Computed values

When AlBNAs in Pmm2, #25 (at 8 GPa) is calculated with GGA-PBEsol, the mean atomic volume is 12 Å^3/atom.
We ran PET-MAD-S 1.6+D3(BJ) (machine-learned potential) on 2H-SnS2 in P-3m1 and found that its mean atomic volume is 23 Å^3/atom.
As measured, PbTiO3 (P4mm) has a volume of 12.63 Å³/atom (diffraction). When tetragonal PbTiO3 in P4mm, #99 is calculated with GGA-PBE (remark: doubtful: it relaxed to a cell whose proportions differ from the given one's by over 8%), the mean atomic volume is 14 Å^3/atom.
We ran GGA-PBE on YSc2InAs4 in I4/mmm, #139 and found that its mean atomic volume is 23 Å^3/atom.
When unstrained NaPb3 (Pm-3m) is measured, the volume is 29.13 Å³/atom (diffraction). We ran SevenNet-0 (machine-learned potential) on NaPb3 in P4/mmm, #123 ((110) plane strained biaxially by -2.25%) and found that its mean atomic volume is 30 Å^3/atom.
When TaNbCN in P4/mmm, #123 (+3% [001] uniaxial strain) is calculated with SCAN, the mean atomic volume is 11 Å^3/atom.
When MoWS2Se2 in P-6m2 is calculated with rev-vdW-DF2, the mean atomic volume is 19 Å^3/atom.
When PtMn (P4/mmm) is measured, the volume is 14.66 Å³/atom (diffraction). When L10 PtMn is calculated with GGA-PBE, the mean atomic volume is 15 Å^3/atom.
Experiment gives unstrained FeAs (Pnma) a volume of 13.81 Å³/atom (diffraction). When MnP-type FeAs ((001) plane strained biaxially by -0.8%) is calculated with MACE-MPA-0 (machine-learned potential), the mean atomic volume is 13 Å^3/atom.
When Cu2NiBi in Fm-3m is calculated with optB88-vdW, the mean atomic volume is 16 Å^3/atom.
When AlB7N8 in P-6m2 is calculated with PBE+D3(BJ), the mean atomic volume is 10 Å^3/atom.
When NiAg2Cu4 in I4mm, #107 (at 16 GPa) is calculated with vdW-DF-cx, the mean atomic volume is 12 Å^3/atom.
When Na3Cu5O4 in Cm (-0.8% biaxial strain in the (001) plane) is calculated with PET-OMat-S+D3(BJ) (machine-learned potential), the mean atomic volume is 13 Å^3/atom.
When In5GaPAs5 in P3m1, #156 ((0001) plane strained biaxially by +0.75%) is calculated with GGA-PBEsol, the mean atomic volume is 27 Å^3/atom.
When ordered Ga1.5Al0.5NP in Cm, #8 (-1.6% [010] uniaxial strain) is calculated with DFT-LDA, the mean atomic volume is 15 Å^3/atom.
We ran GGA-PBEsol on Cd4HgSe5 in P63mc and found that its mean atomic volume is 28 Å^3/atom.